Calculated properties

PBE predicts that In3AlP4 (space group P-43m, cubic) (-2.4% biaxial strain in the (001) plane) has a reciprocal of the direction-averaged inverse hole effective mass of 0.215 m_0, a strain energy of 9.019 meV/atom and a mean biaxial stress (tension positive) of -2.444 GPa.
HSE06@PBE gives Sn2GeSi3N8 (space group Pm, monoclinic) (-2.4% uniaxial strain along [001]) a theoretical minimum direct energy gap of 3.127 eV.
HSE06 gives AlB3As4 (space group P-43m, cubic) (-4.5% biaxial strain in the (001) plane, other dimensions held) a theoretical Eg of 1.18 eV.
PBE gives La2PbSnO6 (space group R-3, rhombohedral) a lattice parameter a of 6.220 Å, a c of 14.84 Å, a ρ of 7.011 g/cm^3, a mean nearest-neighbour distance of 2.207 Å, a shortest La–neighbor distance in the first coordination shell of 2.363 Å and a distance from La to its farthest first-shell neighbor of 2.608 Å.
PET-MAD-S 1.6 (machine-learned potential) gives B1 LaP a GH of 48.48 GPa, a Hill Young's modulus EH of 120.5 GPa, an elastic stiffness c11 of 182.8 GPa, an elastic stiffness c12 of 25.72 GPa and an elastic stiffness c44 of 34.74 GPa.
GW (G₀W₀@PBE) gives WMoSeTe2S (space group P3m1, trigonal) (+0.5% biaxial strain in the (0001) plane) (remark: doubtful) a theoretical Eg of 0.82 eV.
PBE gives PbSi4C5 (space group R3m, rhombohedral) (remark: without LO-TO splitting) an ω_max(Γ) of 899 1/cm.
PET-OMat-S (machine-learned potential) gives MgMnSeTe (space group Pm, monoclinic) (+2% uniaxial strain along [001]) a V/N of 23.3 Å³/atom.
GW (G₀W₀@PBE) predicts that KNaSbNbO6 (space group F-43m, cubic) (-1.5% biaxial strain in the (110) plane) has a theoretical Eg of 4.06 eV.
PBEsol predicts that rhombohedral GeSe has a theoretical minimum direct energy gap of 0.283 eV. Experiment gives GeSe (Pnma) a smallest direct gap of 1.15 eV (single crystal, room-temperature absorption).
PET-OMat-S (machine-learned potential) gives In4Al2P3Sb3 (space group P3m1, trigonal) a frequency of the lowest Γ-point optical mode (negative values denote imaginary frequencies) of 27.32 1/cm.
SevenNet-0+D3(BJ) (machine-learned potential) gives rock-salt SrO (space group Fm-3m) (at 10 GPa) a V/N of 15.6 Å³/atom. As measured, SrO (Fm-3m) at ambient pressure has a volume of 17.01 Å³/atom (diffraction).
LDA gives Pd3Sb (space group I-4, tetragonal) a theoretical Eg of 0.00 eV.
PBEsol gives WSiC2 (space group P3m1, trigonal) (+1.5% shear strain between [1-100] and [0001]) a mean nearest-neighbour distance of 1.933 Å, a shortest Si–neighbor distance in the first coordination shell of 1.884 Å and a distance from Si to its farthest first-shell neighbor of 1.928 Å.
PBEsol+D3(BJ) predicts that In2SeS (space group R3m) has a V/N of 26.7 Å³/atom.
PET-OMat-S (machine-learned potential) predicts that MgRuP2 (space group R3m, rhombohedral) has a frequency of the lowest Γ-point optical mode (negative values denote imaginary frequencies) of 65.70 1/cm.
PBEsol gives Si3Ge2Sn (space group P3m1, trigonal) (+2.25% uniaxial strain along [1-100], other dimensions held) a mean nearest-neighbour distance of 2.442 Å, a shortest Ge–neighbor distance in the first coordination shell of 2.404 Å and a distance from Ge to its farthest first-shell neighbor of 2.654 Å.
PET-MAD-S 1.6 (machine-learned potential) predicts that SrPt2As2 (space group P4/nmm) (+0.75% uniaxial strain along [100]) has a V/N of 20.1 Å³/atom.
PBEsol gives LaPd2Ge2 (space group I4/mmm, tetragonal) (+3% uniaxial strain along [100]) a D(E) averaged from about 0.2 eV below to about 0.2 eV above EF of 0.540 states/eV per atom, a strain energy of 5.654 meV/atom and a uniaxial tensile stress (negative in compression) of 3.449 GPa.
r2SCAN gives Ga3AlN2P2 (space group Cm, monoclinic) (-0.8% uniaxial strain along [010]) a strain energy of 0.660 meV/atom and a uniaxial tensile stress (negative in compression) of -1.675 GPa.
PET-MAD-S 1.6 (machine-learned potential) predicts that LiAuCu (space group Imma, orthorhombic) has an incompressibility of 78 GPa.
PBE predicts that CuAu-ordered Ga2PAs (space group P-4m2) (on the lattice of Al2PAs) has a frequency of the lowest Γ-point optical mode (negative values denote imaginary frequencies) of 88.46 1/cm.
GFN1-xTB (tight binding) gives WS3 (space group P4/nmm, tetragonal) (at 6 GPa) a V/N of 24.3 Å³/atom.
PBE gives AuGaBi2 (space group P4/mmm, tetragonal) a D(E) averaged from about 0.2 eV below to about 0.2 eV above EF of 0.473 states/eV per atom and a mean carrier speed at the Fermi energy of 9.327 10⁵ m/s.
PBE0 gives HfZr2TiO8 (space group C222, orthorhombic) (C222 order with 100% unlike pairs) a theoretical Eg of 5.31 eV.
PBE predicts that In3Ga2AlN6 (space group Cm) (-1% uniaxial strain along [001]) has a distance from N to its farthest first-shell neighbor of 2.232 Å.
RPBE predicts that LaReZn2 (space group P4/mmm, tetragonal) has a mean carrier speed at the Fermi energy of 3.168 10⁵ m/s.
PBEsol gives YSc2N3 (space group P-3m1, trigonal) (-1.5% biaxial strain in the (0001) plane) a lattice parameter a of 3.208 Å, a c of 8.032 Å, a ρ of 5.124 g/cm^3, a mean nearest-neighbour distance of 2.269 Å, a shortest Sc–neighbor distance in the first coordination shell of 2.252 Å and a distance from Sc to its farthest first-shell neighbor of 2.254 Å.
WC gives Pb3WS6 (space group Fm-3m, cubic) (remark: doubtful) a D(E) averaged from about 0.2 eV below to about 0.2 eV above EF of 0.287 states/eV per atom.
rVV10 gives ZrPtS4 (space group C2/m) (-0.8% uniaxial strain along [001]) (remark: without LO-TO splitting) an ω_max(Γ) of 331 1/cm.
MACE-MPA-0 (machine-learned potential) gives CsRbCl2 (space group P-3m1) a V/N of 40.0 Å³/atom.
SevenNet-0 (machine-learned potential) predicts that Hg6S5Se (space group P3m1, trigonal) has a frequency of the lowest Γ-point optical mode (negative values denote imaginary frequencies) of 14.99 1/cm.